NbTaO5 (010) surface in No. 11, 5.7 Å slab
functional: GGA-PBE
computed minimum direct band gap: 2.436 eV

Cu2GeSe3 (010) surface in No. 9, 11.8 Å slab
functional: r²SCAN
computed minimum direct band gap: 0.389 eV
experimental value: bulk Cu2GeSe3 (Cc): band gap 0.81 eV (300 K, optical absorption edge)

In2SeS in R3m, sheet, 2 layers
functional: HSE06@PBE
computed minimum direct band gap: 1.854 eV

Bi3SbTe6 in Cm, sheet, 1 layer
functional: r²SCAN+D4
computed minimum direct band gap: 1.339 eV

wurtzite BP
functional: HSEsol
computed minimum direct band gap: 3.607 eV
experimental value: BP (F-43m): smallest direct gap 4.25 eV (film, photo- and electroreflectance)

MoWS2Se2 in No. 8, 2D sheet, 1-layer
functional: PBE0@PBE
computed minimum direct band gap: 2.727 eV
experimental value: MoWS2Se2 (alloy, P63/mmc): optical gap 1.74 eV (nanostructure, UV-Vis absorbance)

ferroelectric orthorhombic HfO2 (100) surface, 7.8 Å slab
functional: HSE06@PBE
computed minimum direct band gap: 5.850 eV
experimental value: bulk HfO2 (monoclinic, P21/c): smallest direct gap 5.61 eV (powder, 300 K, diffuse reflectance)

AlGaN2 in No. 123
functional: GGA-PBEsol
computed minimum direct band gap: 2.221 eV

Bi4S3Se3 in No. 6, 2D sheet, 1-layer
functional: DFT-LDA
computed minimum direct band gap: 1.077 eV

Ge2Si (100) surface in No. 12, d_slab = 12.0 Å, hydrogen termination
functional: HSE06@PBE
computed minimum direct band gap: 1.579 eV

AlGa4Sb5 (11-20) surface in No. 160, 6.6 Å slab
functional: r²SCAN+D3(BJ)
computed minimum direct band gap: 0.633 eV
experimental value: Al0.2Ga0.8Sb (alloy, F-43m): band gap 0.94 eV (300 K, cast ingot, p-type 8.6e17 to 2.8e18 cm-3, optical)

GeSiO4 (100) surface in No. 65, 12.1 Å slab
functional: GGA-PBE
computed minimum direct band gap: 2.821 eV

t-ZrO2 (100) surface, 3.6 Å slab
functional: GGA-PBE
computed minimum direct band gap: 3.490 eV
experimental value: ZrO2 (tetragonal, P42/nmc): smallest direct gap 5.87 eV (film, nanostructure, 5 nm layers in Al2O3 nanolaminate, Al2O3 absorption subtracted, optical transmission and reflection)

Sb2SeTe2 in No. 160
functional: HSE06@PBE
computed minimum direct band gap: 0.248 eV
experimental value: Sb2SeTe2 (alloy, R-3m): band gap 0.24 eV (300 K, infrared transmission)

1T-SnSSe, 2D sheet, 3-layer-thick film
functional: HSE
computed minimum direct band gap: 1.726 eV

Al6As4SbP in No. 8
functional: HSE06@PBE
computed minimum direct band gap: 2.141 eV